First-principles data

monoclinic Br2HfI4Na2 (C2/m) was studied in PBEsol (remark: without LO-TO splitting), where its highest optical phonon frequency at Γ equals 190 cm^-1. trigonal AsGa2N2Sb (P3m1) was studied in SOGGA (remark: without LO-TO splitting), where its highest optical phonon frequency at Γ equals 572 cm^-1. trigonal InPt2Te3 (P-3m1) was studied in PET-MAD-S 1.6 (machine-learned potential) (remark: without LO-TO splitting), where its highest optical phonon frequency at Γ equals 141 cm^-1. tetragonal Pd2Ta3 (I4/mmm) was studied in HSE06 (remark: without LO-TO splitting), where its highest optical phonon frequency at Γ equals 195 cm^-1. Within PBEsol, monoclinic As2CaO8Pt (C2/m) (under biaxial strain of +2% in the (001) plane) (remark: without LO-TO splitting) is found to have a highest optical phonon frequency at Γ of 915 cm^-1. cubic S4TaTl3 (I-43m) was studied in LDA (remark: without LO-TO splitting), where its highest optical phonon frequency at Γ equals 429 cm^-1. Y2Se3 (C2/m) was studied in HSE06 (remark: without LO-TO splitting), where its highest optical phonon frequency at Γ equals 227 cm^-1. Within SevenNet-l3i5 (machine-learned potential), tetragonal Cu2InO2ScTe2 (P4mm) (remark: without LO-TO splitting) is found to have a highest optical phonon frequency at Γ of 481 cm^-1. Within PBEsol, tetragonal AuIn3Sb2Te2 (P-4m2) (constrained to the AgIn3Sb2Te2 lattice) (remark: without LO-TO splitting) is found to have a highest optical phonon frequency at Γ of 175 cm^-1. Within rev-vdW-DF2, orthorhombic Pb3SeTe2 (Immm) (remark: without LO-TO splitting) is found to have a highest optical phonon frequency at Γ of 112 cm^-1. Within HSE06, trigonal CMg2NV4 (P-3m1) (remark: without LO-TO splitting) is found to have a highest optical phonon frequency at Γ of 706 cm^-1. trigonal CaFr2I6Zn (P-3m1) was studied in PET-MAD-S 1.6 (machine-learned potential) (remark: without LO-TO splitting), where its highest optical phonon frequency at Γ equals 209 cm^-1. tetragonal Ag2MgSe4Ti (I-4) was studied in r2SCAN (remark: without LO-TO splitting), where its highest optical phonon frequency at Γ equals 322 cm^-1. Within LDA, zinc-blende cadmium sulphide (uniaxial strain ∥ [111]: +2.4%, transverse dimensions constant) (remark: without LO-TO splitting) is found to have a highest optical phonon frequency at Γ of 235 cm^-1. Experimentally, CdS (F-43m) has a highest zone-centre phonon of 246 cm⁻¹ (film, 4.1 nm, 100 K, in situ resonant Raman). Within HSE06, tetragonal AgCsI2 (P4/nmm) (remark: without LO-TO splitting) is found to have a highest optical phonon frequency at Γ of 126 cm^-1. rhombohedral AgBaGaPd (R3m) was studied in r2SCAN (remark: without LO-TO splitting), where its highest optical phonon frequency at Γ equals 172 cm^-1. Within r2SCAN, rhombohedral ordered HgS0.6Se0.2Te0.2 (R3m) (remark: without LO-TO splitting) is found to have a highest optical phonon frequency at Γ of 272 cm^-1. orthorhombic GeKNO (Pmmn) was studied in r2SCAN (remark: without LO-TO splitting), where its highest optical phonon frequency at Γ equals 701 cm^-1. orthorhombic Ca3MgO4 (Cmmm) (uniaxial strain ∥ [001]: -0.8%) was studied in PBEsol (remark: without LO-TO splitting), where its highest optical phonon frequency at Γ equals 524 cm^-1. cubic GaNi2Zn (Fm-3m) was studied in r2SCAN (remark: without LO-TO splitting), where its highest optical phonon frequency at Γ equals 235 cm^-1. Within PBEsol, trigonal ordered Hg0.5Zn0.5S0.75Se0.25 (P3m1) (remark: without LO-TO splitting) is found to have a highest optical phonon frequency at Γ of 327 cm^-1. trigonal Cd3Hg3S4Se2 (P3m1) was studied in PBEsol (remark: without LO-TO splitting), where its highest optical phonon frequency at Γ equals 285 cm^-1. Within LDA, monoclinic germanium disulfide (GeS2) (P2_1/c) (remark: without LO-TO splitting) is found to have a highest optical phonon frequency at Γ of 424 cm^-1. monoclinic KLa2NbO6 (C2/m) (under biaxial strain of -1.5% in the (010) plane) was studied in HSE06 (remark: without LO-TO splitting), where its highest optical phonon frequency at Γ equals 825 cm^-1.